Simulation summary

[HSE06] LaRbS2 (space group R-3m), neutral vacant S site (Va_S), biaxially strained by -2% in the (0001) plane, cell of 28 atoms: theoretical maximum gap around the Fermi energy = 3.186 eV, theoretical ε(lowest unoccupied) − ε(highest occupied) = 0.260 eV, largest local magnetic moment (spin contribution) = 0.001 μB [lab value: LaRbS2 (R-3m): band gap = 3.84 eV (doped, band edge in photoluminescence excitation)]
[vdW-DF-cx] ordered Sc0.5In0.5N (space group Cm) (remark: doubtful: it includes the strain energy of another functional's geometry): formation energy = -1.18 eV per atom
[PBEsol] Ca3AsCl3 (space group Pm-3m), O-on-Cl substitution (O_Cl), on 1 of 12 sublattice sites: ΔE_sub = 0.92 eV
[PBEsol] ScYAs2 (space group P4/mmm), (110) surface, film 8.4 angstroms in thickness (remark: doubtful): electronic DOS in a window of about ±0.2 eV centered on the Fermi energy = 0.096 states/eV per atom
[r2SCAN] Sc2AsPO8 (space group I-4m2): bulk modulus = 166 GPa
[PBEsol] ThAu (space group Cmcm), under +1.5% of biaxial strain in the (001) plane: electronic DOS in a window of about ±0.4 eV centered on the Fermi energy = 1.004 states/eV per atom
[PET-OMat-S+D3(BJ) (machine-learned potential)] GaIn2N3 (space group P3m1), neutral In self-interstitial (In_i), relative to the pure elements, supercell of 36 atoms: formation energy = 4.43 eV
[HSE06@PBE] chalcopyrite AgGaS2 (space group I-42d), (110) surface, 8.2 Å film: theoretical minimum vertical band gap = 2.716 eV [lab value: bulk AgGaS2 (I-42d): band gap = 2.7 eV (77 K, photoluminescence excitation)]